Computed values

Compound	Space group	System	Theory	Remark	Result	expt.
orthorhombic selenious anhydride	P212121	+1.2% shear deformation between [100] and [001]	HSE06+D3	-	calculated band-gap energy 4.77 eV	-
CoCuIn	I4mm	at 8 GPa	HSE06	-	calculated band-gap energy 0.00 eV	-
tetragonal GeSi5N8	I-4	-	LDA (VWN)	-	calculated band-gap energy 3.53 eV	-
Cr2FeGaN	P4/mmm	-	HSE06	-	net spin moment 1.59 μ_B/atom	-
monoclinic Nb3VSe10	Pm	biaxial ε∥ = +2%, (001) plane	LDA	-	DOS within ~0.4 eV of EF 0.296 states/eV per atom	-
triclinic C34H54Te2	P-1	-	HISS	-	calculated band-gap energy 2.96 eV	-
tetragonal germanium disulphide	I-42d	-	RS-DDH	-	calculated lowest direct band-gap energy E_dir 4.186 eV	-
cubic Hf3Al	Pm-3n	-	r²SCAN	-	cell volume per atom 20.5 Å³/atom	-
monoclinic C12H8AuN5O3	C2	-	r²SCAN+D3(BJ)-ATM	-	electron effective mass 3.78 mₑ	-
NaGaCl3Br	Cm	Cm order with 50% unlike pairs	PBEsol	doubtful: a label or description may not fit the structure that was computed	relative energy vs. P1 ordering 0.034 meV atom⁻¹	-
cubic Laves phase NbCo2	-	under uniaxial strain of -1.5% in the [001] direction	r²SCAN	-	cell volume per atom 12.3 Å³/atom	unstrained NbCo2 (Fd-3m): volume 12.95 Å³/atom (diffraction)
monoclinic Zr4TiN5	C2/m	-	r²SCAN	-	E_form -1.57 eV/atom	-
tetragonal Zr6Co4AgAu	I4/mmm	under uniaxial strain of +1% in the [001] direction	HSE06	-	calculated band-gap energy 0.00 eV	-
tetragonal Zr2Si3C5	I-4m2	-	r²SCAN	-	mass density 4.305 g/cm^3; average nearest-neighbour interatomic distance 1.989 Å; unit-cell parameter a 3.249 Å; unit cell dimension c 23.88 Å; average Zr-site bond length (4 nearest neighbors) 2.155 Å	-
monoclinic Co2Pt5Ni5	C2/m	-	HSE06	doubtful: it includes the strain energy of another functional's geometry	E_form -0.30 eV/atom	-
tetragonal Ba2CdGe2O7	P-421m	fixed Ba2CuGe2O7 cell	r²SCAN	-	harmonic average of the effective mass of holes over crystal directions 2.745 mₑ	-